First-principles data

When AlBN$_{2}$ in P$\bar{4}$m2, #115 (shear strain of +1.5% between the [001] and [100] directions) is calculated with TPSS (remark: doubtful), the hole mass (harmonic mean over directions) is 0.899 m_e.

When V$_{3}$W in Fm$\bar{3}$m, #225 is calculated with PET-OMAD-S (machine-learned potential), the volume is 14 Å³ per atom.

When TlBiTeSe in C2/m, #12 is calculated with PBE, the formation energy is -0.4 eV per atom.

We ran PBE on rock-salt CaSe and found that its volume is 27 Å³ per atom.

When VNb$_{2}$CN$_{2}$ in P$\bar{6}$m2, #187 is calculated with r2SCAN, the elastic constant C33 is 825.8 GPa, the elastic constant C44 is 159.6 GPa, the Drude plasma energy (mean over directions) is 3.749 eV, the Drude plasma energy (in the basal plane) is 4.448 eV, the resistivity times mean free path, ρλ (mean over directions) is 14.91 10⁻¹⁶ Ω m² and the resistivity times mean free path, ρλ (in the basal plane) is 10.71 10⁻¹⁶ Ω m².

Experiment gives CdSe (P63mc) an electron mass of 0.13 m_e (wurtzite, 300 K). We ran revPBE on cadmoselite (CdSe) and found that its electron effective mass is 0.07 electron masses.

As measured, unstrained KTaO3 (Pm-3m) has a thermal conductivity of 13.1 W/(m K) (300 K) and a thermal conductivity of 13.4 W/(m K) (300 K, 3-omega). We ran PBEsol on KTaO3 in Pm-3m (-0.75% biaxial strain in the (001) plane) (remark: doubtful) and found that its mean lattice thermal conductivity at 300 K is 15.14 W/(m K), its lattice thermal conductivity across the c axis at 300 K is 15.09 W/(m K), its lattice thermal conductivity along the c axis at 300 K is 15.23 W/(m K) and its mean lattice thermal conductivity at 300 K with a single isotope of each element is 15.22 W/(m K).

Measurements on LiIrIn2 (Fm-3m) find a volume of 16.88 Å³/atom (diffraction). We ran PET-OMAD-S (machine-learned potential) on LiIrIn$_{2}$ in Fm$\bar{3}$m, #225 and found that its volume is 17 Å³ per atom.

As measured, BaS (Fm-3m) has a band gap of 3.88 eV. When NaCl-type BaS is calculated with B3PW91, the calculated band gap is 3.6 eV.

Experiment gives unstrained ZnS0.5Te0.5 (alloy) a band gap of 2.36 eV. When ordered ZnS$_{0.5}$Te$_{0.5}$ in R3m, #160 (ε_[0001] = -1%, uniaxial) is calculated with HSE06@PBE, the calculated band gap is 1.2 eV.

When B20 PtAl in P213 is calculated with EAM (force field), the volume is 15 Å³ per atom.

When ScInN2 in R3m (at 10 GPa) is calculated with PBEsol, the lowest optical phonon at the zone centre (negative if imaginary) is 96.69 cm⁻¹, the mean lattice thermal conductivity at 300 K is 54.09 W/(m K), the lattice thermal conductivity across the c axis at 300 K is 64.76 W/(m K) and the mean lattice thermal conductivity at 300 K with a single isotope of each element is 54.30 W/(m K).

Experimentally, Ti3Al (P63/mmc) at ambient pressure has a band gap of 0 eV (metallic, no gap). We ran LDA on D019 Ti$_{3}$Al (at a pressure of 1.5 GPa) and found that its calculated band gap is 0.0 eV.

When Ta$_{2}$Be in I4/mcm, #140 is calculated with PET-OMAD-S (machine-learned potential), the bulk modulus is 172 GPa.

When CuInTe2 (chalcopyrite, I-42d) at ambient pressure is measured, the band gap is 0.95 eV (298 K). We ran PBEsol0 on chalcopyrite CuInTe$_{2}$ (at a pressure of 1.5 GPa) and found that its calculated smallest direct gap is 1.232 eV.

When fcc La is calculated with WC, the density of states within about 0.2 eV of the Fermi level is 1.774 states/eV per atom and the mean Fermi velocity is 4.680 10⁵ m/s.